First-principles data

Crystal; Symmetry; Theory; Calculated band gap E_g [eV]; lab value
Zn3Ga2Se6; #146; hybrid DFT (HSE06); 2.2; -
PaSbO5; #15; hybrid DFT (HSE06); 4.6; -
L12 Ni3Ge; Pm-3m; DFT (r2SCAN); 0.0; -
Rb3RhF6; #225; r2SCAN+rVV10; 2.9; -
MgTeO4; #13; hybrid DFT (HSE06); 3.6; -
SrZnBi2; #63; r2SCAN+rVV10; 0.0; -
Bi5O7I; Ibca; hybrid DFT (HSE06); 3.7; band gap = 2.59 eV (orthorhombic, powder, UV-Vis diffuse reflectance)
zinc-blende AlAs; F-43m; hybrid DFT (HSE06); 2.1; band gap = 2.16 eV (298 K)
zinc blende AlSb; -; HSE06 with spin-orbit coupling; 1.5; band gap = 1.6 eV
rutile GeO2; #136; DD-r2SCANH with spin-orbit coupling; 4.9; optical gap = 5.35 eV (rutile, direct-allowed transition)
Bi(N3)3; P-1; hybrid DFT (HSE06); 3.0; -
CuHg2BS4; #82; hybrid DFT (HSE06); 1.2; -
Ca2HgZnSe4; I-42m; hybrid DFT (HSE06); 2.0; -
Na2AgSb; #63; hybrid DFT (HSE06); 1.1; -
Ba2ZnSb2; #72; hybrid DFT (HSE06); 0.8; -
Hg2BeTe3; #9; hybrid DFT (HSE06); 1.2; -
α-Ge3N4; -; an optimally tuned hybrid with spin-orbit coupling; 4.2; -
Cu2ZnSnTe2Se2; C2; DFT (r2SCAN); 0.1; -
Mg2In2Te5; P-3m1; hybrid DFT (HSE06); 1.1; -
Cu2GaBS4; I-4; DD-RSH-CAM with spin-orbit coupling; 3.5; -
KSbS2; #15; HSE06+D3; 2.1; band gap = 1.67 eV (polycrystal, 300 K, database entry flagged as not calculated)
In2TeSe; #187; G0W0 with spin-orbit coupling; 0.8; -
Cs6PbSe4; #186; hybrid DFT (HSE06); 2.4; -
NaInSnO4; #26; hybrid DFT (HSE06); 3.4; -